{"formula": "SnTi₃", "sg": "Pm3̄m", "xc": "MGGAC", "average DOS within approximately ±0.4 eV of the Fermi level [states/eV per atom]": 1.304}
{"formula": "PtRu₄ (101̄0) surface", "sg": "P6₃/mmc", "case": "9.4 Å film", "xc": "DFT-r2SCAN", "γ_surf [J/m²]": 2.82}
{"formula": "ZnNiRuSc (110) surface", "sg": "F4̄3m", "case": "4.3 Å film", "xc": "DFT-r2SCAN", "average DOS within approximately ±0.2 eV of the Fermi level [states/eV per atom]": 0.963}
{"formula": "zirconium disulphide", "sg": "R3̄m", "case": "sheet, 2 layers", "xc": "HSE06+D3", "average nearest-neighbor distance [Å]": 2.558, "thickness excluding van der Waals radii [Å]": 9.064, "average spacing between adjacent layers [Å]": 6.188}
{"formula": "CuPd₆Ba₂P (112̄0) surface", "sg": "R3̄m", "case": "10.2 Å film", "xc": "DFT-PBEsol", "γ_surf [J/m²]": 1.07}
{"formula": "Mg14NiSn", "sg": "P-6m2", "case": "neutral C interstitial, 32-atom cell, from the pure elements", "xc": "MACE-MPA-0 (machine-learned potential)", "remark": "doubtful: the cells may differ in a second way, such as a distortion that only some of them made, so their differences needn't come from the stated change", "formation energy [eV]": 0.93}
{"formula": "Mg5IrPd4", "sg": "P4/mmm", "case": "Pt substituting for Ir, 1 in 4", "xc": "DFT-r2SCAN", "a-axis lattice constant [Å]": 3.174, "cell parameter along the c axis [Å]": 15.37, "mean distance between the dopant and its 8 nearest neighbours [Å]": 2.707, "ΔV_atom/V_atom [%]": 0.127}
{"formula": "Sc₄CS₃ (100) surface", "sg": "I4/mmm", "case": "5.0 Å film", "xc": "DFT-HSE06", "electron work function [eV]": 2.81}
{"formula": "CoMn₂Ge", "sg": "F4̄3m", "case": "Si(Ge), 1 in 8", "xc": "SevenNet-l3i5 (machine-learned potential)", "ΔE_sub [eV]": -0.84}
{"formula": "VMgSiO₅", "sg": "Cc", "case": "neutral v(Mg), 32-atom cell", "xc": "r2SCANh", "calculated largest gap near EF [eV]": 1.332, "calculated energy gap between occupied and unoccupied states [eV]": 0.414, "total spin magnetic moment of the cell [μ_B]": 2, "maximum site-projected spin moment [μ_B]": 0.805}
{"formula": "yttrium zirconate", "sg": "C2/m", "case": "N(O) (4-fold site), 1 in 21", "xc": "DFT-HSE06", "ΔE_sub [eV]": 5.72}
{"formula": "Rh₂La", "sg": "P6₃/mmc", "xc": "DFT-PBEsol", "mean atomic volume [Å3/atom]": 18.2, "measured": "Rh2La (Fd-3m): volume = 18.49 Å³/atom (diffraction)"}
{"formula": "ordered Ba₀.₅Sr₀.₅CuGe₃", "sg": "Amm2", "xc": "DFT-r2SCAN", "average DOS within approximately ±0.4 eV of the Fermi level [states/eV per atom]": 0.227, "G_Hill [GPa]": 37.80, "Hill Young's modulus EH [GPa]": 95.85, "ΔE_mix vs. I4mm SrCuGe₃ and I4mm BaCuGe₃ [meV/atom]": 2.634, "VRH Poisson's ratio": 0.268, "isotropic aggregate VP [km/s]": 4.330}
{"formula": "Ag₅Au₂Pd", "sg": "Pbam", "case": "neutral V(Au), 32-atom cell", "xc": "WC", "average DOS within approximately ±0.4 eV of the Fermi level [states/eV per atom]": 0.289}
{"formula": "Hf3RuCu2", "sg": "P4/mmm", "xc": "r2SCAN-L", "average DOS within approximately ±0.2 eV of the Fermi level [states/eV per atom]": 0.956}
{"formula": "MgCd4S5", "sg": "I-4m2", "case": "neutral S vacancy (site 2 of 3), 30-atom cell", "xc": "DD-RSH-CAM", "calculated largest gap near EF [eV]": 2.858, "calculated energy gap between occupied and unoccupied states [eV]": 2.858}